PET-OMat-S (machine-learned potential) run on wurtzite SiC, from an initial WZ structure (remark: doubtful: it includes the strain energy of another functional's geometry) finished: energy difference ΔE with respect to the P3m1 phase = -775.7 meV/atom
LAK run on TiSnPb2O6 in #99 finished: hole effective mass (harmonic mean over directions) = 0.685 mₑ, energy difference ΔE with respect to the P4/mmm phase = -27.97 meV/atom
PBEsol run on CrKAs2S7 in #5, (001) biaxial strain, ε = +0.8% finished: conduction-band effective mass = 0.35 mₑ
LDA run on In3PAsSb in #8 (remark: doubtful: it includes the strain energy of another functional's geometry) finished: ΔHf = -0.15 eV per atom
optB88-vdW run on PtSnSe4, 2D form, biaxial in-plane strain ε = +2.25% finished: calculated direct band gap = 1.177 eV
PET-OMat-S (machine-learned potential) run on Cs2Pb2Br5I in Cmmm finished: bulk modulus B = 18 GPa
PBEsol run on ScCu2PS2 in I4/mmm, -3% uniaxial strain along [100], other dimensions held (remark: doubtful) finished: uniaxial normal stress (compression negative) = -4.503 GPa
WC run on LiC in #225 finished: calculated electronic band gap = 0.00 eV
PBE run on monoclinic HfO2 in P21/c finished: calculated direct band gap = 4.168 eV; vs measured: smallest direct gap = 5.61 eV (monoclinic, powder, 300 K, diffuse reflectance)
PBE run on B2 CsCl, (001) biaxial strain, ε = +1% finished: mean clamped-ion dielectric constant = 2.712; vs measured: unstrained CsCl (Pm-3m): electronic permittivity = 2.67 (low temperature)
r2SCAN run on δ-NbN, under an applied pressure of 4.5 GPa finished: mean atomic volume = 10.9 Å3/atom; vs measured: NbN (Fm-3m) at ambient pressure: volume = 10.47 Å³/atom (diffraction)
PBE run on Sn2NbTl in #186 finished: ρ = 9.152 g/cc, mean nearest-neighbor separation = 3.081 Å, unit-cell parameter a = 3.228 Å, cell parameter along the c axis = 21.51 Å, mean first-shell distance ⟨R⟩ for the Sn site = 3.152 Å